compound; symmetry; system; measured; method; remark; result
orthorhombic HfGeO4; Cmmm; -; -; PBE; -; "unit cell dimension a 6.564 angstrom; b 6.700 angstrom; cell parameter along the c axis 3.073 angstrom"
orthorhombic CoNiAl2(100) surface; Pmma; slab thickness = 4.0 Å; -; r2SCAN; -; density of electronic states g(E) within roughly 0.2 eV on either side of the Fermi level 0.711 states/eV per atom
rock-salt LaAs; Fm-3m; -; volume = 29.09 Å³/atom (diffraction); r2SCAN; -; atomic volume 29.8 A^3/atom
trigonal TiCoNiSi6; P3m1; -; -; PBE; -; enthalpy of formation -0.38 eV/atom
6H-SiC; P63mc; neutral carbon vacancy defect (site 2 of 3), cell size N_atoms = 48; undoped SiC (6H, P63mc): band gap = 3.0 eV (indirect); HSE06; -; "computed largest spacing between adjacent energy levels near the Fermi level 1.042 eV; computed occupied-unoccupied gap 0.149 eV"
tetragonal CdZnS2; P-4m2; indium substitutional on cadmium, -1.5% (001) epitaxial strain, dopant fraction 1/8; -; MACE-MPA-0 (machine-learned potential); -; ΔE_sub 0.49 eV
PdCoO2 delafossite(11-20) surface; -; slab thickness = 5.6 Å; -; PBEsol; -; "⟨dNN⟩ 1.869 angstrom; vertical distance between the film's topmost and bottommost nuclei 4.184 angstrom; shortest interatomic contact 1.822 angstrom"
hexagonal ScCuSi; P-62m; -; -; r2SCAN; doubtful: it includes the strain energy of another functional's geometry; enthalpy of formation -0.71 eV/atom